Computed values

Task: estimate the HSE06@PBE result for TeI2 [P42/mnm, no. 136].
Answer: calculated bandgap energy 1.11 eV

Q: What does PBE+D3(BJ) give for WVS4 [P-3m1, no. 164]?
A: The mass per unit volume is 5.929 g cm⁻³, the avg. NN distance rNN is 2.373 angstrom, the unit-cell parameter a is 3.147 angstrom, the cell parameter along the c axis is 23.71 angstrom and the average W-site bond length (6 nearest neighbors) is 2.405 angstrom.

Task: estimate the DFT-PBE result for BaCr2Bi2O [P4/mmm, no. 123].
Answer: unit-cell parameter a 4.146 angstrom, cell parameter along the c axis 8.329 angstrom, mass per unit volume 7.831 g cm⁻³ and avg. NN distance rNN 2.606 angstrom

Q: What does revTPSS give for NiAs-type PtBi?
A: The volume is 22.6 Å^3/atom.
In the lab, it shows a volume of 22.13 Å³/atom (diffraction).

Task: estimate the LAK result for Sc2PbS4 [Pnma, no. 62].
Answer: calculated direct gap Eg,dir 2.275 eV

Q: What does DFT-PBEsol give for Mo2CrN3 [R-3]?
A: The volume is 9.2 Å^3/atom.

Q: What does MACE-MPA-0+D3(BJ) (machine-learned potential) give for SnGe2SiO8 [P3m1, no. 156]?
A: The lowest ω_opt(Γ) (< 0 if imaginary) is -162.1 cm⁻¹.

Task: estimate the PET-OMat-S (machine-learned potential) result for In3PAs2 [P3m1, no. 156].
Answer: E_form -0.23 eV per atom

Task: estimate the PET-OMat-S (machine-learned potential) result for PbZnS2 [R3m, no. 160].
Answer: lowest ω_opt(Γ) (< 0 if imaginary) 32.31 cm⁻¹

Task: estimate the GFN1-xTB (tight binding) result for W3ReS6Se2 [P3m1, no. 156] (remark: doubtful: it relaxed to a cell whose proportions differ from the given one's by over 8%).
Answer: density of states within about 0.4 eV of the Fermi energy 0.262 states/eV per atom, G_Hill 25.97 GPa, Young's modulus (Voigt–Reuss–Hill average) 67.21 GPa, stiffness matrix element C11 141.4 GPa, stiffness matrix element C12 49.32 GPa and stiffness matrix element C13 13.59 GPa

Q: What does SevenNet-l3i5+D3(BJ) (machine-learned potential) give for SnSSe [C2/m]?
A: The E_form is -0.45 eV per atom.

Task: estimate the DFT-PBE result for Sc3In2AlN6 [P3m1, no. 156].
Answer: calculated bandgap energy 1.52 eV

Task: estimate the LDA (VWN) result for Cr2FeRuN [P4/mmm, no. 123] (at 1.5 GPa).
Answer: density of states within about 0.2 eV of the Fermi energy 1.181 states/eV per atom

Q: What does DFT-PBE give for CoCuIn [P3m1, no. 156]?
A: The total magnetic moment per atom is 0.40 μ_B/atom.

Q: What does r2SCAN0 give for tausonite (SrTiO3)?
A: The calculated direct gap Eg,dir is 4.736 eV.
Measurements on it find a smallest direct gap of 3.74 eV (photoelectrolysis quantum efficiency).

Task: estimate the PET-OMat-S (machine-learned potential) result for In2CS [R3m, no. 160] (ε_biax = -2% in the (0001) plane).
Answer: volume 20.8 Å^3/atom

Task: estimate the HSE06@PBE result for cubic NaGeI3.
Answer: calculated bandgap energy 0.61 eV

Q: What does DFT-PBE give for PdPtSbAs [P3m1]?
A: The volume is 20.1 Å^3/atom.

Q: What does PBE+U give for NaCrF4 [P21/c, no. 14]?
A: The calculated gap between occupied and unoccupied bands at the sampled k-points (may overestimate the band gap, reported as 0 below 0.1 eV) is 3.67 eV.

Task: estimate the SevenNet-l3i5+D3(BJ) (machine-learned potential) result for Pb2ZrTiO6 [Pmm2, no. 25] (initial symmetry Pmm2).
Answer: volume 14.0 Å^3/atom

Q: What does PBE+D3(BJ) give for ScTaCl8 [P2, no. 3]?
A: The volume is 26.4 Å^3/atom.

Q: What does PET-OMat-S (machine-learned potential) give for ordered Ag2Sb0.5As0.5 [P4mm, no. 99]?
A: The volume is 20.4 Å^3/atom.

Task: estimate the DFT-PBE result for SbP4TaO10 [Pc] (-0.5% biaxial strain in the (010) plane).
Answer: average electron effective mass 2.05 m_0

Q: What does DFT-PBEsol give for ordered GeS0.5Te0.5 [Cm, no. 8] (under uniaxial strain of -1.2% in the [100] direction)?
A: The average electron effective mass is 0.14 m_0.